When ZrTa3Si4 (space group Pmm2) is calculated with DFT (PBEsol), the density of states within about 0.2 eV of the Fermi level is 0.444 states/eV per atom. We ran DFT (PBE) on PdFe5 (space group P-6m2) (remark: doubtful) and found that its density is 9.234 g/cm³, its mean distance to the nearest neighbour is 2.450 Å, its lattice constant a is 2.557 Å, its lattice constant c is 12.25 Å and its mean distance from the Fe site to its 12 nearest neighbours is 2.521 Å. We ran RPBE on orthorhombic RuMnO4 (space group Cmmm) (remark: doubtful) and found that its density of states within about 0.2 eV of the Fermi level is 0.478 states/eV per atom, its spin polarisation near the Fermi level is 28.45 % and its largest spin moment on one atom is 2.788 μB. When Ta2AsP (space group Imm2) (-2% biaxial strain in the (001) plane) is calculated with RPBE, the density of states within about 0.2 eV of the Fermi level is 0.126 states/eV per atom. We ran DFT-LDA on 2H delafossite copper gallium oxide (remark: doubtful: it includes the strain energy of another functional's geometry) and found that its formation energy is -1.6 eV per atom. When orthorhombic Zn3Ge3P4Cl4 (space group Imm2) is calculated with DFT (PBEsol), the calculated smallest direct gap is 0.195 eV. We ran DFT (PBEsol) on Nd2V2O7 (space group Fd-3m) (-3% biaxial strain in the (001) plane) (remark: doubtful: the cells may be in different spin or electronic states, so their differences needn't come from the stated change) and found that its density of states within about 0.4 eV of the Fermi level is 1.389 states/eV per atom and its energy relative to the unstrained cell is 28.51 meV/atom. When rhombohedral In6GaN2As5 (space group R3m) is calculated with r2SCAN meta-GGA, the density of states within about 0.4 eV of the Fermi level is 0.092 states/eV per atom. When cubic MnCd2Al (space group Fm-3m) is calculated with DFT (PBEsol) (remark: doubtful), the mean distance to the nearest neighbour is 2.824 Å, the lattice constant a is 6.521 Å and the mean distance from the Cd site to its 8 nearest neighbours is 2.824 Å. We ran DFT (PBE) on tetragonal KSrBr3 (space group P4/mbm) (using the KSrCl3 cell parameters) and found that its mean distance to the nearest neighbour is 2.970 Å and its mean distance from the Br site to its 2 nearest neighbours is 2.889 Å. When tetragonal Hf3NbO8 (space group P4/mmm) is calculated with MACE-MPA-0 (machine-learned potential), the shear modulus (Hill average) is 102.0 GPa, the Young's modulus (Hill average) is 271.1 GPa, the elastic constant C11 is 404.5 GPa, the elastic constant C12 is 291.6 GPa, the elastic constant C13 is 107.3 GPa and the elastic constant C33 is 563.5 GPa. When tetragonal GaAl2P3 (space group I-4m2) (biaxially strained by +1% in the (100) plane) is calculated with DFT-LDA, the hole mass (harmonic mean over directions) is 0.301 m_e, the energy relative to the unstrained cell is 2.270 meV/atom and the mean in-plane stress, positive in tension is 1.819 GPa. We ran TPSS on orthorhombic HfMoSi (space group Pnma) and found that its density of states within about 0.4 eV of the Fermi level is 0.424 states/eV per atom. When orthorhombic Cs2Sn2Br3I3 (space group Pmmm) (biaxially strained by +0.75% in the (001) plane) is calculated with DFT-LDA, the mean in-plane stress, positive in tension is 0.384 GPa. When Tb3Ni4Ge4 (space group Immm) is calculated with DFT (PBE), the lattice constant a is 4.102 Å, the lattice constant b is 6.717 Å and the lattice constant c is 13.56 Å. When NbWS4 (space group Cm) is calculated with PBE+D3(BJ), the density of states within about 0.2 eV of the Fermi level is 0.452 states/eV per atom. We ran PET-OMat-S (machine-learned potential) on monoclinic TiVO4 (space group Pc) and found that its shear modulus (Hill average) is 97.45 GPa, its Young's modulus (Hill average) is 247.3 GPa, its Poisson's ratio (Hill average) is 0.269, its longitudinal speed of sound in a polycrystal is 8.496 km/s, its transverse speed of sound in a polycrystal is 4.777 km/s and its elastic Debye temperature is 721.5 K. When kesterite Ag2ZnSiSe4 (uniaxial [100] strain of +1%) is calculated with DFT (PBE), the lattice constant c is 10.98 Å, the density is 5.206 g/cm³, the mean distance to the nearest neighbour is 2.431 Å, the shortest distance from Ag to its first shell of neighbours is 2.653 Å, the longest distance from Ag to its first shell of neighbours is 2.703 Å and the mean transverse strain is -0.404 %. When rhombohedral BaPb3S2Se2 (space group R-3m) is calculated with PET-OMAD-S (machine-learned potential), the bulk modulus is 48 GPa. We ran PBEsol+D3(BJ) on rhombohedral In3GaSe2S2 (space group R3m) and found that its hole mass (harmonic mean over directions) is 0.260 m_e. We ran LDA+U on cubic cuprous oxide (space group Pn-3m) (uniaxial [001] strain of -1.5%) (remark: without LO-TO splitting) and found that its highest zone-center phonon is 686 cm⁻¹. Measurements on unstrained Cu2O (cuprite, Pn-3m) find a highest zone-centre phonon of 605 cm⁻¹ (single crystal, infrared reflectance with Kramers-Kronig transformation). We ran DFT (PBE) on SrBaTi2O6 (space group Amm2) (remark: doubtful) and found that its hole mass (harmonic mean over directions) is 1.328 m_e. We ran DFT (PBE) on Zr6NiZn (space group Pm-3) (remark: doubtful: it includes the strain energy of another functional's geometry) and found that its formation energy is -0.1 eV per atom. When GeBiSbSe4 (space group R3m) is calculated with PET-OMat-S (machine-learned potential) (remark: doubtful: it relaxed to a cell whose proportions differ from the given one's by over 8%; without LO-TO splitting), the highest zone-center phonon is 226 cm⁻¹.